{"compound": "monoclinic PtZrS4", "space_group": "P2/m", "method": "DFT (PBEsol)", "hole eff. mass (directional harmonic avg.) [m_0]": 0.504}
{"compound": "CdP4", "space_group": "P21/c", "method": "AM05", "remark": "doubtful: it includes the strain energy of another functional's geometry", "formation energy [eV atom⁻¹]": -0.08}
{"compound": "orthorhombic TaBiBa2O6", "space_group": "Pmm2", "system": "+2% [001] uniaxial strain", "method": "HSE06@PBE", "theoretical E_gap [eV]": 3.03, "observed": "TaBiBa2O6 (R-3): band gap = 3.2 eV (film, 40 nm, optical absorption)"}
{"compound": "Al2PAs", "space_group": "F-43m", "method": "TPSS", "remark": "doubtful: it includes the strain energy of another functional's geometry", "total-energy difference E − E(ordered R3m) [meV atom⁻¹]": -0.009}
{"compound": "Mn4O3S3", "space_group": "R32", "system": "+3% biaxial strain in the (0001) plane", "method": "HSEsol", "net magnetic moment μ [μB per atom]": 0.00}
{"compound": "monoclinic ZnBeSTe", "space_group": "Cm", "system": "+1.6% equibiaxial strain in (001), other strain components zero", "method": "DFT (PBEsol)", "remark": "doubtful", "conduction-band effective mass [m_0]": 0.42}
{"compound": "rhombohedral Mg2SbBr", "space_group": "R3m", "method": "PBE+D3(BJ)", "formation energy [eV atom⁻¹]": -0.56}
{"compound": "HgMg3S3Se", "space_group": "P3m1", "method": "DFT (PBE)", "elastic constant C13 [GPa]": 34.98, "elastic constant C33 [GPa]": 83.17, "elastic constant C44 [GPa]": 15.12, "Poisson's ratio νH in the Hill approximation": 0.349, "polycrystalline longitudinal sound velocity [km/s]": 4.448, "shear sound speed (polycrystalline) [km/s]": 2.144}